Computed values

Within MACE-MPA-0 (machine-learned potential), Zn₆Eu₃As₅P [P31m] is found to have a transverse sound velocity vt of the polycrystalline aggregate of 2.216 km s⁻¹ and a θD^el of 263.5 K.

Within PET-OMat-S (machine-learned potential), TlCsP₂S₆ [Imm2] (remark: doubtful: it relaxed to a cell whose proportions differ from the given one's by over 8%) is found to have a lowest ω_opt(Γ) (< 0 if imaginary) of 17.89 cm-1.

A neutral arsenic-on-indium antisite defect (next to 1 As and 3 P) in Ga₂In₃P₃As₂ [Cm] (30-atom supercell, referenced to the pure elements) was studied in r2SCAN+SOC (remark: doubtful: it includes the strain energy of another functional's geometry), where its defect formation enthalpy ΔHf equals 2.2 eV.

Within LDA, MoGeSi [Pmn21] is found to have a density of states N(E) averaged over approximately EF ± 0.4 eV of 0.132 states/eV per atom.

Within MACE-MPA-0 (machine-learned potential), the (111) surface plane of AuPt₃ [Pm-3m] (t_film = 4.6 Å) is found to have a surface formation energy of 1.3 J/m^2.

Within MACE-MPA-0+D3(BJ) (machine-learned potential), GeSiO4 [P21/c] is found to have an atomic volume of 9 Å^3/atom.

Al₂Zr₄SbP [Pm] was studied in r2SCAN, where its density of states N(E) averaged over approximately EF ± 0.4 eV equals 0.360 states/eV per atom.

The (11-20) surface plane of Ca₂P [R-3m] (t_film = 18.7 Å) was studied in PBE, where its surface formation energy equals 0.6 J/m^2.

Pb substituting for Sn in SiSn [P-6m2] (5.56% Pb) was studied in r2SCAN, where its lattice constant a equals 4.241 angstrom, its lattice parameter c equals 6.996 angstrom, its average distance from the impurity site to the 4 nearest atoms equals 2.713 angstrom and its per-atom volume change ΔV/V0 equals 0.429 %.

Within PBE+D3(BJ), a sheet of 2H β-gallium(II) selenide (N = 2 layers) is found to have an energy of cleavage of 0.3 J/m^2.

Within PBE, the (110) surface plane of PtZrGe [F-43m] (t_film = 10.8 Å) (remark: doubtful: the gap is so narrow that the bands may be crossed or inverted) is found to have a calculated Eg of 0.1 eV.

Within PBEsol, the (100) surface plane of CrTaO₄ (chromium tantalate) [Cmmm] (t_film = 12.9 Å) is found to have a net magnetic moment μ of 0.5 Bohr magnetons per atom.

Within PBE0@PBE, the (11-20) surface of CdZnSSe [R3m] (8.1 Å film) is found to have an E_vac − E_CBM of 3.5 eV.

Within r2SCANh+D4, sulfur incorporated on the bromine sublattice in Cd₂Cl₃Br [P3m1] (on 1 of 4 sublattice sites) is found to have a calculated widest band gap in the vicinity of the Fermi level of 3.125 eV, a calculated electronic gap between occupied and empty levels of 0.000 eV, a net μ_spin per cell of 1 μ_B and a largest on-site spin moment of 0.512 μ_B.

Within PBEsol, the (010) surface of CaZnF4 [Cmmm] (14.1 Å film) is found to have a calculated smallest direct gap of 4.329 eV.

Within r2SCAN, GaTlTeSe [Ima2] is found to have an atomic volume of 29 Å^3/atom.

The (10-10) surface plane of wurtzite gallium antimonide (t_film = 11.2 Å) was studied in HSE06@PBE, where its calculated smallest direct gap equals 1.222 eV. As measured, GaSb (P63mc) has a band gap of 0.84 eV (nanostructure, monochromated valence EELS onset).

GeSb₂Te₄ (GST124) [R3m] was studied in LDA, where its calculated smallest direct gap equals 0.200 eV.

Within PET-OMAD-S (machine-learned potential), BiBr₃ (bismuth tribromide) [C2/m] (remark: doubtful: it includes the strain energy of another functional's geometry) is found to have a formation energy per atom of -0.9 eV/atom. Experimentally, BiBr3 (P21/c) has a formation enthalpy of -276.1 kJ/mol (298 K).

A neutral missing cobalt atom in CoTiSi [P31m] (calculated in a cell of 27 atoms) was studied in PBE, where its avg. 1NN radial relaxation around the defect (+ outward, − inward) equals 0.004 angstrom and its maximum host-atom displacement equals 0.091 angstrom.

Within r2SCAN+D3(BJ), arsenic incorporated on the selenium sublattice in Sn₂ZrS₅Se [P3m1] (on 1 of 4 sublattice sites) (remark: doubtful: the moment doesn't fit the electron count, so bands are partly filled on this k-mesh) is found to have a net μ_spin per cell of 0.778 μ_B and a largest on-site spin moment of 0.239 μ_B.

Within PBE, Ruddlesden-Popper barium orthoplumbate is found to have an atomic volume of 18 Å^3/atom. As measured, it has a volume of 17.53 Å³/atom (diffraction).

Within MACE-MPA-0 (machine-learned potential), a neutral Cd-on-Hg antisite in CdHgZnS3 [P3m1] (24-atom cell, from the pure elements) is found to have a defect formation enthalpy ΔHf of -1.0 eV.

The (001) surface plane of FeSb₂ (iron diantimonide) [Pnnm] (t_film = 5.0 Å) was studied in PBE, where its calculated Eg equals 0.0 eV. In the lab, bulk FeSb2 (marcasite, Pnnm) shows a band gap of 0.03 eV (electrical transport).